First-principles data

formula  space group  case  method  remark  result  expt.
IrCuGa6  P-6m2  -  PBE  doubtful: it includes the strain energy of another functional's geometry  formation energy from the elements -0.03 eV/atom  -
NiFe  C2/m  +1.5% biaxial strain in the (001) plane, other dimensions held  PBEsol  -  net magnetic moment μ 1.61 Bohr magnetons per atom  unstrained Fe0.5Ni0.5 (alloy, Fm-3m): saturation moment per atom 1.65 μB (magnetisation)
ilmenite-type ZnSnO3  R-3  -  PBE  -  volume 11.9 Å³/atom  -
InCu7O4  P2/m  +1.5% uniaxial strain along [001]  SevenNet-0+D3(BJ) (machine-learned potential)  doubtful: it relaxed to a cell whose proportions differ from the given one's by over 8%  volume 13.1 Å³/atom  -
Fe2Co2PtNi3  P4mm, #99  -  r2SCAN  -  density of states within about 0.2 eV of the Fermi energy 0.551 states/eV per atom; spin polarization near E_F -50.08 %; maximum atom-resolved spin moment 3.216 μB  -
RbSbF6  R-3, #148  -  AM05  -  volume 17.8 Å³/atom  -
Y3Sc4N7  R-3m  R-3m order with 29% unlike pairs  MACE-MPA-0+D3(BJ) (machine-learned potential)  -  formation energy from the elements -1.97 eV/atom  -
BiSb  R3m, #160  -  LDA  -  cell parameter a 4.395 Å; unit-cell parameter c 11.23 Å; ρ 8.766 g cm⁻³; average distance from each atom to its closest neighbor 2.977 Å; d_min(Bi–first shell) 2.977 Å; maximum first-shell bond length around bismuth 3.351 Å  BiSb (R-3m): density 8.392 g/cm³ (284.15 K, specific gravity of Bi-Sb alloy)
ordered In0.125Ga0.625Al0.25S  P3m1, #156  -  PET-OMAD-S+D3(BJ) (machine-learned potential)  without LO-TO splitting  highest phonon wavenumber at q = 0 (without LO–TO splitting) 451 cm^-1  -
RuFeTe2Se2  P2/m, #10  (100)-plane biaxial strain: +1%  PBE  doubtful  energy difference ΔE with respect to the unstrained lattice 2.567 meV atom⁻¹; mean biaxial stress (tension positive) 2.084 GPa  -
α-V2O5  Pmmn, #59  (001)-plane biaxial strain: -3.6%  PBEsol  -  theoretical lowest direct band-gap energy E_dir 2.217 eV  unstrained V2O5 (Pmmn): smallest direct gap 2.3 eV (powder, diffuse reflectance)
ordered MgCuSi0.5Ge0.5O4  Imm2, #44  (100)-plane biaxial strain: +3.6%  MACE-MPA-0 (machine-learned potential)  -  energy difference ΔE with respect to the unstrained lattice 24.69 meV atom⁻¹; mean biaxial stress (tension positive) 10.40 GPa  -
orthorhombic tridymite (SiO2)  C222_1, #20  uniaxial strain ∥ [010]: -4.5%  PBE  -  energy difference ΔE with respect to the unstrained lattice 6.535 meV atom⁻¹; σ (uniaxial, tension positive) -2.829 GPa  -
α-PbO2  Pbcn  +1% biaxial strain in the (100) plane  PET-OMAD-S+D3(BJ) (machine-learned potential)  -  lowest ω_opt(Γ) (< 0 if imaginary) 70.77 cm^-1  -
SrFe2HfO6  R32, #155  -  PET-OMat-S (machine-learned potential)  -  volume 11.8 Å³/atom  -
Ba2CaWO6  I4/m, #87  -  HSE06@PBE  -  theoretical lowest direct band-gap energy E_dir 4.729 eV  band gap 3.6 eV (powder, diffuse reflectance)